Simulation summary

Q: What does r2SCAN+rVV10 give for EuRbS2 [R-3m, no. 166]?
A: The Pugh's ratio B/G is 1.74, the longitudinal elastic wave velocity (vl) is 4.06 km s⁻¹, the transverse speed of sound is 2.32 km s⁻¹, the average elastic wave velocity vm is 2.57 km s⁻¹, the θ_Debye is 251 K and the lower limit of lattice thermal conductivity is 0.52 W/m·K.

Task: estimate the r²SCAN result for TaLi3O4 [Pmn21, no. 31].
Answer: shear modulus μ 31.0 GPa, Young's modulus 80.0 GPa, Poisson's ratio 0.29, density 4.94 g cm⁻³, inverse volume compressibility 60.2 GPa and AU 1.1

Task: estimate the r²SCAN result for Y3SmLi4S8 [R-3m, no. 166].
Answer: closest Li–S contact distance 2.72 Å, closest Y–S contact distance 2.74 Å and closest Sm–S contact distance 2.78 Å

Task: estimate the r2SCAN+rVV10 result for ZnCs2Br4 [Pnma, no. 62].
Answer: energy separation ΔE to the next valence band 0.00 eV

Q: What does HSE give for OsF7 [P-1, no. 2]?
A: The magnitude of the largest Os magnetic moment within atomic spheres is 0.45 μ_B.

Task: estimate the r²SCAN result for WAcO4F [C2/m, no. 12].
Answer: closest W–O contact distance 1.76 Å and closest Ac–F contact distance 2.43 Å

Q: What does r²SCAN give for MgLi2TeSe4 [Imma, no. 74]?
A: The hole effective mass along the c axis is 0.19 m_0, the effective hole mass parallel to b is 1.1 m_0 and the effective hole mass parallel to a is 1.2 m_0.

Q: What does r²SCAN give for WAl3 [C2/m]?
A: The mean Bader effective charge QB of W is -3.67 e and the mean Bader effective charge QB of Al is 1.22 e.

Q: What does HSE give for GdScS3 [Pnma]?
A: The computed smallest direct band-gap energy Eg,dir is 2.90 eV.
Measurements on it find a band gap of 2.1 eV (optical band gap).

Task: estimate the r²SCAN result for Pt3PdCo2 [P4/mmm, no. 123].
Answer: Co-3d N(EF) per eV per Co atom 1.07, Pd-4d N(EF) per eV per Pd atom 0.62 and Pt-5d N(EF) per eV per Pt atom 0.44

Q: What does r2SCAN+rVV10 give for RbNa2Ag3As2 [R-3m]?
A: The EFG tensor eigenvalue Vzz for Rb is -0.29 ×10²¹ V/m², the EFG asymmetry parameter η at the Rb site is 0.00, the absolute value of the nuclear quadrupole coupling constant of rubidium is 0.922 MHz, the highest nuclear quadrupole resonance frequency of rubidium is 0.461 MHz, the EFG tensor eigenvalue Vzz for Na is 0.194 ×10²¹ V/m² and the EFG asymmetry parameter η at the Na site is 0.00.

Q: What does HSE give for Rb3NaAu2P2 [Pm]?
A: The computed energy band gap is 1.33 eV.

Task: estimate the r²SCAN result for BaCd2P2O8 [R-3, no. 148].
Answer: average electron effective mass 0.50 m_0

Task: estimate the r2SCAN+rVV10 result for ReK2Cl5F [I4mm, no. 107].
Answer: maximum spin moment within an atomic sphere 1.34 μ_B

Q: What does r2SCAN+SOC give for SrI2-type CaCl2?
A: The spin splitting of the valence band is 0.00 meV, the VB spin-splitting coefficient α is 0.00 eV Å, the conduction band spin-splitting energy is 0.00 meV and the conduction band spin splitting parameter αc is 0.00 eV Å.

Q: What does r²SCAN give for SnHgSr [P63mc, no. 186]?
A: The average Bader volume per Sr atom is 20.4 Å3, the average Bader volume per Hg atom is 32.5 Å3 and the average Bader volume per Sn atom is 35.1 Å3.

Task: estimate the r²SCAN result for Au4Mg4Sc3 [Immm, no. 71].
Answer: unscreened Drude plasma frequency ħω_p 3.85 eV, lowest unscreened intraband plasma energy over electric-field directions 3.00 eV, lowest-energy plasmon 11.02 eV, plasmonic figure of merit −ε′/ε″ at 633 nm 0.64, solar absorptance αs (opaque) 34 % and daylight transmittance of a 10 nm film 31 %

Task: estimate the r2SCAN+rVV10 result for Ba8Se3S4 [C2/m].
Answer: average Bader volume per Ba atom 30.8 Å3, average Bader volume per Se atom 42.2 Å3 and average Bader volume per S atom 38.3 Å3

Task: estimate the r2SCAN+rVV10 result for SrCa2PuSe4 [P2/m].
Answer: D(EF) 0.26 per eV per atom

Task: estimate the HSE result for Sr3P2 [I-42d].
Answer: computed energy band gap 0.62 eV

Task: estimate the r²SCAN result for Sn2CaBa3O6 [P-3m1, no. 164].
Answer: average Bader volume per Ba atom 25.0 Å3, average Bader volume per Ca atom 10.9 Å3, average Bader volume per Sn atom 24.9 Å3 and average Bader volume per O atom 15.5 Å3

Q: What does r²SCAN give for BaAgIn2Ga [I4mm]?
A: The shear modulus μ is 28.6 GPa, the Young's modulus is 72.2 GPa, the Poisson's ratio is 0.26, the density is 6.92 g cm⁻³, the inverse volume compressibility is 49.7 GPa and the AU is 0.34.

Task: estimate the r²SCAN result for Ti4Mn3Al [P4/mmm].
Answer: total magnetic moment per atom 0.20 μB/atom

Task: estimate the r²SCAN result for Cu2TiZr [P4/mmm, no. 123].
Answer: ΔEf -0.10 eV/atom